DFT results

## Ga3InAs3Sb (space group Cm)
mBJ results
calculated minimum vertical band gap: 0.821 eV

## orthorhombic ordered Ge0.5Sn0.5O2 (space group No. 65), on the lattice of HfSnO4
HSE06 results
calculated minimum vertical band gap: 0.930 eV

## cubic hafnium(IV) silicate (space group No. 216)
GW (G0W0@PBE) results
calculated minimum vertical band gap: 7.063 eV

## trigonal B3As2Sb (space group No. 156), -0.8% uniaxial strain along [0001]
HSE06@PBE results
calculated minimum vertical band gap: 2.240 eV

## xenotime-type lutetium(III) phosphate, at 10 GPa
PBE0@PBE results
calculated minimum vertical band gap: 9.263 eV
lab value: LuPO4 (I41/amd) at ambient pressure: optical gap 8.6 eV (host exciton creation energy)

## SnZnS2 (space group P-6m2)
HSE06 results
calculated minimum vertical band gap: 2.079 eV

## monoclinic zinc tin trioxide (space group No. 12), -0.8% biaxial strain in the (100) plane
PBE0@PBE results
calculated minimum vertical band gap: 3.113 eV
lab value: unstrained ZnSnO3 (R-3): optical gap 3.7 eV (at an unstated temperature, by optical absorption)

## hexagonal lithium indate (space group No. 194), at 4 GPa
PBEsol results
calculated minimum vertical band gap: 1.919 eV